compound & space group & case & functional & remark & result & measured \\
\hline
AgRhCa$_2$N & P4/mmm & $\mathrm{Zr_{Ca}}$, sublattice concentration 1/12 & r2SCAN & - & a-axis lattice constant 4.967 Å; c-axis lattice parameter 3.814 Å; mean dopant–neighbour distance over the 2 closest atoms 2.233 Å; relative variation of the volume per atom -1.676 % & - \\
In$_6$Y$_2$La(10$\bar{1}$0) slab & P6/mmm & 7.4 Å thick film & PBEsol & doubtful & mean density of states in a window of roughly ±0.2 eV centred on E$_F$ 0.759 states/eV per atom & - \\
Pd5ZnBi & P4/mmm & - & PBEsol & - & mean atomic volume 16.7 Å³ per atom & - \\
Al$_9$FeMg$_3$Si$_5$ & P$\bar{6}$2m & $\mathrm{Cd_{Al}}$ (3-fold site), sublattice concentration 1/18 & PET-OMat-S (machine-learned potential) & - & substitutional energy 1.02 eV & - \\
MgZn3S4 & P-43m & As substituting for S, 1 in 16 & PBE0-1/3 & doubtful & calculated largest E$_g$ near the Fermi energy 2.459 eV & Zn0.75Mg0.25S (alloy, P63mc): band gap = 3.95 eV (film, 300 K, optical transmission) \\
Bi$_3$In$_4$Au$_3$ & P3m1 & $\mathrm{Cu_{Au}}$ (next to 3 Au and 4 In), sublattice concentration 1/9 & r²SCAN+D3(BJ)-ATM & - & substitutional energy 0.42 eV & - \\
Ni$_3$PdN & Cm & neutral $\mathrm{V_{N}}$ (4-fold site), 30-atom supercell, referenced to the pure elements & PBEsol & - & formation enthalpy 0.48 eV & - \\
Cs2TaClBr5 & I4mm & Te substituting for Cl, 1 in 4 & HSE06 & - & mean density of states in a window of roughly ±0.4 eV centred on E$_F$ 0.396 states/eV per atom & - \\
ScLaSe$_2$(11$\bar{2}$0) slab & R$\bar{3}$m & 15.9 Å thick film & PBEsol & - & work function 2.81 eV & - \\
ilmenite magnesium titanate & - & $\mathrm{Ag_{Mg}}$, sublattice concentration 1/8 & r²SCAN+D3(BJ) & - & total magnetization of the cell 1 Bohr magnetons; maximum spin magnetic moment on a single atom 0.446 Bohr magnetons & - \\
ZnIr$_2$Y$_3$Mg$_3$ & P31m & $\mathrm{La_{Y}}$, sublattice concentration 1/9 & r²SCAN+rVV10 & - & mean density of states in a window of roughly ±0.4 eV centred on E$_F$ 0.603 states/eV per atom & - \\
Ru5GeSi4 & P4/mmm & - & r2SCAN & - & a-axis lattice constant 2.932 Å; c-axis lattice parameter 14.70 Å; crystal density 9.068 g/cc; ⟨d$_{NN}$⟩ 2.531 Å; minimum atomic pair distance r$_{min}$ 2.519 Å & - \\
GaIn$_6$PAs$_6$ & R3m & neutral $\mathrm{Ga_{As}}$ (site 1 of 6), 42 atoms/cell & r2SCAN & doubtful: the moment doesn't fit the electron count, so bands are partly filled on this k-mesh & total magnetization of the cell 0.667 Bohr magnetons; maximum spin magnetic moment on a single atom 0.122 Bohr magnetons & - \\
ScYCSe(11$\bar{2}$0) slab & R3m & 7.1 Å thick film & r²SCAN+rVV10 & - & γ$_{surf}$ 1.50 J m-2 & - \\
Pt$_5$Zr & P2/m & - & r2SCAN & - & calculated band gap 0.00 eV & - \\
PtMo$_2$Ti$_3$(110) slab & P4/mmm & 8.9 Å thick film & PET-OMat-S (machine-learned potential) & - & γ$_{surf}$ 1.96 J m-2 & - \\
Ta3Sn & Pm-3n & Sb substituting for Sn, 1 in 16 & r²SCAN+SOC & - & mean density of states in a window of roughly ±0.4 eV centred on E$_F$ 0.909 states/eV per atom & - \\
Sn$_3$Ge$_2$SiC$_2$ & Pm & - & HSE06 & doubtful: it includes the strain energy of another functional's geometry & ΔH$_f$ 0.73 eV per atom & - \\
VZrAt$_6$ & P$\bar{3}$1m & neutral $\mathrm{Zr_{i}}$, 24 atoms/cell & MGGAC & - & total magnetization of the cell 8.982 Bohr magnetons; maximum spin magnetic moment on a single atom 2.603 Bohr magnetons & - \\
Rh$_2$HgPdO$_6$ & Cmmm & $\mathrm{Cl_{O}}$ (2-fold site), sublattice concentration 1/18 & r²SCAN+D3(BJ) & - & substitutional energy 1.36 eV & - \\
rock salt silver fluoride(001) slab & Fm$\bar{3}$m & 12.2 Å thick film & PBEsol & - & work function 5.54 eV & - \\
Co$_6$SiGe$_2$ & P$\bar{6}$2m & $\mathrm{Zn_{Ge}}$, sublattice concentration 1/6 & PBEsol+DMFT & - & largest long-lived d-shell local moment in the paramagnetic state 0.623 Bohr magnetons; largest equal-time local magnetic moment of any d shell 1.492 Bohr magnetons & - \\
Mg2PbSnSe4 & Pmm2 & - & HSE06 & - & a-axis lattice constant 4.035 Å; b 5.901 Å; c-axis lattice parameter 8.299 Å & - \\
YZnPS & R-3m & sheet, 2 layers & LDA & - & directionally averaged hole effective mass (harmonic mean) 0.203 m₀ & - \\
TaSc$_8$(001) slab & I4/mmm & 6.7 Å thick film & SOGGA & doubtful: it includes the strain energy of another functional's geometry & γ$_{surf}$ 1.37 J m-2 & - \\
MgBaS$_2$(100) slab & Pnma & 10.7 Å thick film & EV93 & - & electron affinity (EA) 2.83 eV & - \\
Ga$_8$Pd$_6$Mg & R$\bar{3}$ & - & SevenNet-l3i5 (machine-learned potential) & - & elastic constant C$_{44}$ 11.57 GPa; Poisson's ratio from the Hill-averaged bulk and shear moduli 0.418; polycrystalline longitudinal sound velocity 3.926 km/s; shear sound speed (polycrystalline) 1.473 km/s; Debye temperature Θ$_D$ from the average sound velocity 193.2 K & - \\
Co$_7$Rh$_2$Ru$_3$ & P3m1 & - & MACE-MPA-0 (machine-learned potential) & - & bulk elastic modulus 225 GPa & - \\
TaRhAl2 & P4/mmm & W substituting for Ta, 1 in 8 & PBEsol & - & mean density of states in a window of roughly ±0.4 eV centred on E$_F$ 0.361 states/eV per atom & - \\
Ag$_3$K$_2$RbC$_6$ & C2/m & - & r2SCAN & - & bulk elastic modulus 31 GPa & - \\
GaGe$_2$Bi(110) slab & I$\bar{4}$2d & 10.6 Å thick film & PET-OMat-S (machine-learned potential) & - & γ$_{surf}$ 0.53 J m-2 & - \\
Cd2Zn2S3Se & R3m & (11-20) surface, 4.0 Å film & HISS & doubtful: it includes the strain energy of another functional's geometry & γ$_{surf}$ 0.34 J m-2 & - \\